Calculated properties

WC run on Te1 Ti5 in #65, at 12 GPa finished: near-Fermi-level density of states (DOS, window half-width ≈ 0.2 eV) = 1.329 states/eV per atom
LAK run on PtSi2 in Pnnm finished: near-Fermi-level density of states (DOS, window half-width ≈ 0.2 eV) = 0.301 states/eV per atom
vdW-DF-cx run on PtPdNi4 in F-43m, on the lattice of MnPdNi4 finished: near-Fermi-level density of states (DOS, window half-width ≈ 0.2 eV) = 1.716 states/eV per atom, spin polarization near the Fermi level = -68.26 %, maximum local spin moment = 0.642 μB
GAM run on TiV2C2 in Immm finished: near-Fermi-level density of states (DOS, window half-width ≈ 0.2 eV) = 0.425 states/eV per atom, polarization-averaged intraband plasma energy = 3.617 eV, mean ρ0 × λ over crystal directions = 14.48 10⁻¹⁶ Ω m²
r²SCAN+D3(BJ)-ATM+SOC run on Ca1 Ge1 In1 Rh3 in #187 (remark: doubtful) finished: near-Fermi-level density of states (DOS, window half-width ≈ 0.2 eV) = 0.631 states/eV per atom
DFT-LDA run on Ir1 Ta7 in #139 finished: near-Fermi-level density of states (DOS, window half-width ≈ 0.2 eV) = 0.680 states/eV per atom
DFT (PBEsol) run on Ag1 Bi1 Pb1 in #186 finished: near-Fermi-level density of states (DOS, window half-width ≈ 0.2 eV) = 0.301 states/eV per atom, G_VRH = 12.62 GPa, aggregate Young's modulus Y (VRH) = 35.04 GPa, elastic stiffness constant C11 = 74.58 GPa, elastic stiffness constant C12 = 58.74 GPa, elastic stiffness constant C13 = 44.07 GPa
DFT (PBEsol) run on RbLiHgF6 in P312, on the lattice of KLiHgF6 finished: near-Fermi-level density of states (DOS, window half-width ≈ 0.2 eV) = 1.074 states/eV per atom
DFT (PBEsol) run on Ir2ZnGe in Fm-3m, on the lattice of Ni2ZnGe finished: near-Fermi-level density of states (DOS, window half-width ≈ 0.2 eV) = 0.347 states/eV per atom, average vF = 4.167 10⁵ m/s, polarization-averaged intraband plasma energy = 5.574 eV, mean ρ0 × λ over crystal directions = 14.30 10⁻¹⁶ Ω m²
r²SCAN+SOC run on Ca1 Ga3 Li1 Ru1 in #160, +1.5% biaxial strain in the (0001) plane finished: near-Fermi-level density of states (DOS, window half-width ≈ 0.2 eV) = 0.597 states/eV per atom, strain energy = 3.488 meV/atom, average in-plane stress (tensile positive) = 2.058 GPa
DFT (PBEsol) run on Al4 Fe1 Mn3 in #123 finished: near-Fermi-level density of states (DOS, window half-width ≈ 0.2 eV) = 0.739 states/eV per atom, spin polarization near the Fermi level = -50.80 %, maximum local spin moment = 2.037 μB
rSCAN run on Ag2 Cu3 In1 in #189 finished: near-Fermi-level density of states (DOS, window half-width ≈ 0.2 eV) = 0.287 states/eV per atom
r2SCAN meta-GGA run on Cd5 Cu1 in #164 finished: near-Fermi-level density of states (DOS, window half-width ≈ 0.2 eV) = 0.281 states/eV per atom, polarization-averaged intraband plasma energy = 8.604 eV, Drude ħω_p (ab-plane component) = 9.143 eV, intraband plasma frequency ωp (E ∥ c) = 7.412 eV, mean ρ0 × λ over crystal directions = 9.278 10⁻¹⁶ Ω m², (ρλ)_ab = 8.129 10⁻¹⁶ Ω m²
rev-vdW-DF2 run on Fe2 Rh1 in #227 finished: near-Fermi-level density of states (DOS, window half-width ≈ 0.2 eV) = 1.475 states/eV per atom, spin polarization near the Fermi level = 55.15 %, maximum local spin moment = 1.890 μB
r2SCAN meta-GGA run on Cr1 Ni3 in #221, on the lattice of CrIr3 (remark: doubtful: the cells may be in different spin or electronic states, so their differences needn't come from the stated change) finished: near-Fermi-level density of states (DOS, window half-width ≈ 0.2 eV) = 1.333 states/eV per atom, average vF = 2.344 10⁵ m/s, spin polarization near the Fermi level = 17.32 %, maximum local spin moment = 3.268 μB
DFT (PBEsol) run on Ag4 In1 Sr1 in #216 finished: near-Fermi-level density of states (DOS, window half-width ≈ 0.2 eV) = 0.463 states/eV per atom, G_VRH = 27.10 GPa, aggregate Young's modulus Y (VRH) = 72.57 GPa, elastic stiffness constant C11 = 101.7 GPa, elastic stiffness constant C12 = 61.59 GPa, elastic stiffness constant C44 = 33.16 GPa
OFR2 run on Nb1 W2 in #65 finished: near-Fermi-level density of states (DOS, window half-width ≈ 0.2 eV) = 0.441 states/eV per atom
DFT (PBEsol) run on Cu1 Mo1 in #51 finished: near-Fermi-level density of states (DOS, window half-width ≈ 0.2 eV) = 0.738 states/eV per atom, average vF = 3.785 10⁵ m/s
r²SCAN+rVV10 run on Cu1 La1 Te1 in #187, on the lattice of LaPdTe finished: near-Fermi-level density of states (DOS, window half-width ≈ 0.2 eV) = 0.221 states/eV per atom, average vF = 3.665 10⁵ m/s
r2SCAN meta-GGA run on La1 Si3 Zr1 in #194, on the lattice of LaTaSi3 finished: near-Fermi-level density of states (DOS, window half-width ≈ 0.2 eV) = 0.226 states/eV per atom
TM run on AlYPd2 in P4/mmm (remark: doubtful) finished: near-Fermi-level density of states (DOS, window half-width ≈ 0.2 eV) = 0.521 states/eV per atom, average vF = 5.180 10⁵ m/s
HSE06 hybrid DFT run on Au1 Ni4 Sc1 in #216, +3.6% uniaxial strain along [111] finished: near-Fermi-level density of states (DOS, window half-width ≈ 0.2 eV) = 0.452 states/eV per atom, strain energy = 11.11 meV/atom, axial stress under uniaxial loading (tensile positive) = 7.500 GPa
r2SCAN meta-GGA run on NaCl-type ScS, +3.6% uniaxial strain along [110] finished: near-Fermi-level density of states (DOS, window half-width ≈ 0.2 eV) = 0.514 states/eV per atom, average vF = 7.269 10⁵ m/s, strain energy = 8.911 meV/atom, axial stress under uniaxial loading (tensile positive) = 4.370 GPa
r2SCAN meta-GGA run on NbPd2 in Immm, -3% biaxial strain in the (100) plane, other dimensions held finished: near-Fermi-level density of states (DOS, window half-width ≈ 0.2 eV) = 0.551 states/eV per atom, average vF = 5.749 10⁵ m/s, strain energy = 47.99 meV/atom, average in-plane stress (tensile positive) = -17.77 GPa
optB86b-vdW run on Ca1 Mn2 Sb2 in #11 finished: near-Fermi-level density of states (DOS, window half-width ≈ 0.2 eV) = 0.761 states/eV per atom, spin polarization near the Fermi level = -10.71 %, maximum local spin moment = 2.452 μB [experimental value: Ca1 Mn2 Sb2 (trigonal CaAl2Si2-type, P-3m1): ordered moment = 2.8 μB (for Mn, neutron diffraction)]
r2SCAN meta-GGA run on La2 Mg1 Y1 in #119 (remark: doubtful: the average over energy may be far from the value at the Fermi level itself, and can even change the other way) finished: near-Fermi-level density of states (DOS, window half-width ≈ 0.2 eV) = 1.402 states/eV per atom
rSCAN run on CdZr2N in R3m finished: near-Fermi-level density of states (DOS, window half-width ≈ 0.2 eV) = 0.477 states/eV per atom, average vF = 3.925 10⁵ m/s
r²SCAN+SOC run on Ba1 Ga2 Pd2 Sc1 in #164 finished: near-Fermi-level density of states (DOS, window half-width ≈ 0.2 eV) = 0.703 states/eV per atom
DFT-LDA run on Ge1 Hg1 Se2 in #160 finished: near-Fermi-level density of states (DOS, window half-width ≈ 0.2 eV) = 0.255 states/eV per atom, average vF = 2.773 10⁵ m/s, G_VRH = 16.50 GPa, aggregate Young's modulus Y (VRH) = 42.07 GPa, elastic stiffness constant C11 = 45.58 GPa, elastic stiffness constant C12 = 25.50 GPa
DFT (PBEsol) run on Cu1 Pd1 Sc1 in #107 finished: near-Fermi-level density of states (DOS, window half-width ≈ 0.2 eV) = 0.614 states/eV per atom, average vF = 4.013 10⁵ m/s, G_VRH = 36.57 GPa, aggregate Young's modulus Y (VRH) = 100.2 GPa, elastic stiffness constant C11 = 143.2 GPa, elastic stiffness constant C12 = 129.2 GPa
r2SCAN meta-GGA run on Nb2Pt3 in I4/mmm finished: near-Fermi-level density of states (DOS, window half-width ≈ 0.2 eV) = 0.899 states/eV per atom
r²SCAN+rVV10 run on Ca1 Ge1 La2 O1 in #123 finished: near-Fermi-level density of states (DOS, window half-width ≈ 0.2 eV) = 0.805 states/eV per atom